| Crystal | Symmetry | Case | Theory | Remark | Result | measured |
|---|---|---|---|---|---|---|
| KNa3In2Al2 | P-4m2 | -0.5% uniaxial strain along [110] | PBEsol | - | mean ε_trans 0.138 % | - |
| Pd5TlSe | P4/mmm | on the lattice of Pd5CaSe | PBE | - | density of electronic states g(E) within roughly 0.2 eV on either side of the Fermi level 0.469 states/eV per atom | - |
| NbW | Pm-3m | - | LDA | - | volume 16 Å³ per atom | - |
| V2Se8I | I422 | -1.5% uniaxial strain along [110] | PBE | - | volume 27 Å³ per atom | - |
| zincblende MgTe | - | - | GW (G₀W₀@PBE) | - | calculated energy gap 3.9 eV | band gap 3.5 eV (quoted in the Experimental column of Table 1) |
| ZrWGeSi3 | Amm2 | - | PBE | - | volume 16 Å³ per atom | - |
| ZnCd3O4 | P-43m | -1% biaxial strain in the (001) plane | HSE06+D3(BJ)-ATM | - | calculated energy gap 1.2 eV | unstrained ZnCd3O4 (alloy, Fm-3m): optical gap 2.8 eV |
| TaWMoP3 | P-6 | - | PET-OMAD-S (machine-learned potential) | - | lowest Γ-point phonon frequency excluding acoustic modes (imaginary reported as negative) 143.3 cm^-1 | - |
| Cd3ZnSe4 | Cm | - | LDA | - | bulk modulus B 63 GPa | - |
| NbSiC2 | P63mc | at 6 GPa | PBE | - | volume 12 Å³ per atom | - |
| LaZn3PAs2 | P-6m2 | on the lattice of YZn3PAs2 | LDA | - | average distance from each atom to its closest neighbor 2.358 Å; La-site bond length averaged over the 3 nearest neighbours 2.536 Å | - |
| CuPt-ordered InGaSb2 | R3m | - | LDA | without LO-TO splitting | highest optical phonon frequency at Γ 213 cm^-1 | - |